Y2ScSnC [P4/mmm] / r²SCAN / V_zz(Sn) -6.22 ×10²¹ V/m² / tin electric field gradient (EFG) asymmetry parameter 0.00 / V_zz(C) -0.14 ×10²¹ V/m² / carbon electric field gradient (EFG) asymmetry parameter 0.00
ScPdCuGa [F4̄3m, cubic] / r²SCAN / position of the reflectivity dip 430 nm / dip reflectance 31 %
cubic perovskite CsHgCl₃ / r2SCAN+rVV10 / volume 29.5 Å³/atom [expt.: volume 32.20 Å³/atom (diffraction)]
K₃AgPu₂Se₆ [C2/m, monoclinic] / r2SCAN+rVV10 / calculated E_g^dir 0.48 eV / calculated band gap including spin-orbit coupling 0.46 eV
Sr₃(BO₃)As [P6₃/mmc, hexagonal] / r²SCAN / shear modulus μ 40.9 GPa / Young's modulus of elasticity 99.8 GPa / transverse contraction ratio 0.22 / crystal density 4.19 g/cm^3 / bulk modulus 57.5 GPa / elastic anisotropy index Aᵁ 0.36
Ga2ThBr6 [Pnnm] / r2SCAN+rVV10 / hole effective mass along [010] 0.46 m_0 / hole effective mass along the c axis 0.70 m_0 / hole effective mass along the a axis 1.3 m_0
ordered Ta₂.₅Nb₀.₅Pt [P4̄m2, tetragonal] / r²SCAN / shear modulus μ 106 GPa / Young's modulus of elasticity 276 GPa / transverse contraction ratio 0.30 / crystal density 16.7 g/cm^3 / bulk modulus 236 GPa / elastic anisotropy index Aᵁ 0.68
monoclinic Pt₃Si / r²SCAN (remark: metallic, and in good metals electrons carry most of the heat) / electronic thermal conductivity from the Wiedemann–Franz law at room temperature 26 W m-1 K-1 / K/μ 3.48 / v_l 4.21 km/s / S-wave velocity V_S 1.92 km/s / average elastic wave velocity v_m 2.16 km/s / Debye temp. 262 K / minimum lattice thermal conductivity 0.74 W m-1 K-1